Computed values

Ba3P2O8 [R-3m], +4.5% shear strain between [1-100] and [11-20]
functional: PBEsol
static k value: 15.7

Zn₂Ba₂OSe₂F₂ [I4/mmm, #139]
functional: HSE06
heat of formation: -2.28 eV/atom

Al₃NiPtCo [P4mm, #99]
functional: MACE-MPA-0 (machine-learned potential)
Hill shear modulus: 61.26 GPa
E_Hill: 165.7 GPa
elastic stiffness constant C11: 243.9 GPa
elastic stiffness constant C12: 149.6 GPa
elastic stiffness constant C13: 173.6 GPa
elastic stiffness constant C33: 207.4 GPa

monoclinic NaN₃
functional: LDA
V/N: 12.8 Å³/atom

Ag₃PO₄ [P3̄m1, #164], -0.5% uniaxial strain along [11-20]
functional: PET-OMAD-S (machine-learned potential)
remark: without LO-TO splitting
highest optical phonon frequency at Γ: 967 1/cm

Tl₂Li₂STe₃ [C2, #5], +1% biaxial strain in the (001) plane
functional: HSE06
theoretical minimum direct band gap: 1.332 eV
energy difference ΔE with respect to the unstrained lattice: 0.835 meV/atom
avg. in-plane stress (+ = tension): 0.430 GPa

Zn₃HgS₂Te₂ [P3m1, #156]
functional: PBEsol
V/N: 24.9 Å³/atom

Ge₂SeS₂ [Cc, #9]
functional: HSE06
theoretical minimum direct band gap: 2.622 eV

Ir₃Ru [Pmmm, #47]
functional: r²SCAN
bulk modulus B_0: 370 GPa
experiment: Ir0.75Ru0.25 (alloy, Fm-3m): bulk modulus 332 GPa (X-ray diffraction in a diamond anvil cell)

InPtY₂ [P4/mmm, #123]
functional: BEEF-vdW
heat of formation: -0.84 eV/atom

SrAgO2 [C2/m], +2.4% uniaxial strain along [001]
functional: r²SCAN
remark: without LO-TO splitting
highest optical phonon frequency at Γ: 506 1/cm

InAl3AsSb3 [Cm]
functional: HSE06
theoretical minimum direct band gap: 1.007 eV